Task: estimate the SevenNet-l3i5 (machine-learned potential) result for MoSi₄Zr in P2 (remark: without LO-TO splitting).
Answer: highest-frequency Γ mode without LO–TO splitting 391 cm^-1

Q: What does r2SCAN give for AlAsGaN in P3m1 (remark: doubtful: differences from other cells or methods may come from unequal k-meshes, smearings or other settings; without LO-TO splitting)?
A: The highest-frequency Γ mode without LO–TO splitting is 675 cm^-1.

Q: What does PBEsol+D3(BJ) give for Al₂PSb in P4̄m2 (remark: without LO-TO splitting)?
A: The highest-frequency Γ mode without LO–TO splitting is 402 cm^-1.

Task: estimate the PET-OMAD-S (machine-learned potential) result for magnesium tin nitride (MgSnN₂) in R3m (remark: without LO-TO splitting).
Answer: highest-frequency Γ mode without LO–TO splitting 661 cm^-1

Task: estimate the EAM (force field) result for Ag₂Al₃ in P3̄m1 (remark: without LO-TO splitting).
Answer: highest-frequency Γ mode without LO–TO splitting 258 cm^-1

Q: What does vdW-DF-cx give for InSScSi in P3m1 (remark: without LO-TO splitting)?
A: The highest-frequency Γ mode without LO–TO splitting is 321 cm^-1.

Task: estimate the RPBE+D4 result for Mg₂O₃Zn in P3̄m1 (under uniaxial strain of -2.4% in the [0001] direction) (remark: without LO-TO splitting).
Answer: highest-frequency Γ mode without LO–TO splitting 618 cm^-1

Q: What does PBEsol give for 2H-CuO₂Sc in P6₃/mmc (biaxial ε_∥ = +2.4%, (101̄0) plane) (remark: without LO-TO splitting)?
A: The highest-frequency Γ mode without LO–TO splitting is 689 cm^-1.

Task: estimate the PBEsol result for CdMg₂Se₄Zn in P4/mmm (remark: without LO-TO splitting).
Answer: highest-frequency Γ mode without LO–TO splitting 212 cm^-1

Task: estimate the PET-OMAD-S (machine-learned potential) result for h-Al₂Ti (remark: without LO-TO splitting).
Answer: highest-frequency Γ mode without LO–TO splitting 346 cm^-1

Task: estimate the MACE-MPA-0 (machine-learned potential) result for MnFePtNi in P4mm (remark: not the ground state; without LO-TO splitting).
Answer: highest-frequency Γ mode without LO–TO splitting 243 cm^-1

Q: What does SevenNet-l3i5 (machine-learned potential) give for BiKO₆Sn₂ in Amm2 (remark: without LO-TO splitting)?
A: The highest-frequency Γ mode without LO–TO splitting is 709 cm^-1.

Q: What does MACE-MPA-0 (machine-learned potential) give for CuEuO₄Sr in I4mm (remark: without LO-TO splitting)?
A: The highest-frequency Γ mode without LO–TO splitting is 553 cm^-1.

Q: What does PBEsol give for a sheet of BN (remark: without LO-TO splitting)?
A: The highest-frequency Γ mode without LO–TO splitting is 1367 cm^-1.

Task: estimate the PBE result for O₂Sc₂Te in I4/mmm (remark: without LO-TO splitting).
Answer: highest-frequency Γ mode without LO–TO splitting 543 cm^-1

Task: estimate the MACE-MPA-0 (machine-learned potential) result for CV₂ in P3̄m1 (biaxial ε_∥ = +1.5%, (0001) plane) (remark: without LO-TO splitting).
Answer: highest-frequency Γ mode without LO–TO splitting 545 cm^-1

Q: What does r2SCAN give for Ge₃Si in P4̄m2 (under uniaxial strain of +1% in the [001] direction) (remark: without LO-TO splitting)?
A: The highest-frequency Γ mode without LO–TO splitting is 403 cm^-1.

Task: estimate the PET-MAD-S 1.6 (machine-learned potential) result for TiMoAl2 in P3m1 (remark: without LO-TO splitting).
Answer: highest-frequency Γ mode without LO–TO splitting 384 cm^-1

Q: What does revPBE+D3(BJ) give for CdPbSeTe in P3m1 (remark: without LO-TO splitting)?
A: The highest-frequency Γ mode without LO–TO splitting is 176 cm^-1.

Task: estimate the MACE-MPA-0 (machine-learned potential) result for Nd₄O₈PbSr in Amm2 (remark: without LO-TO splitting).
Answer: highest-frequency Γ mode without LO–TO splitting 518 cm^-1

Task: estimate the PBEsol result for orthorhombic BaBr2 in Pnma (remark: without LO-TO splitting).
Answer: highest-frequency Γ mode without LO–TO splitting 133 cm^-1

In the lab, unstrained Cu2O (cuprite, Pn-3m) shows a highest zone-centre phonon of 605 cm⁻¹ (single crystal, infrared reflectance with Kramers-Kronig transformation).
Task: estimate the rigid-ion Morse (force field) result for cuprite cuprous oxide (+6.75% shear, axes [001] and [110]) (remark: without LO-TO splitting).
Answer: highest-frequency Γ mode without LO–TO splitting 707 cm^-1

Task: estimate the SevenNet-l3i5 (machine-learned potential) result for Hg4SeTe3 in P3m1 (remark: without LO-TO splitting).
Answer: highest-frequency Γ mode without LO–TO splitting 147 cm^-1

Q: What does PBE give for CGe₂Pb in P6̄m2 (remark: doubtful: differences from other cells or methods may come from unequal k-meshes, smearings or other settings; without LO-TO splitting)?
A: The highest-frequency Γ mode without LO–TO splitting is 579 cm^-1.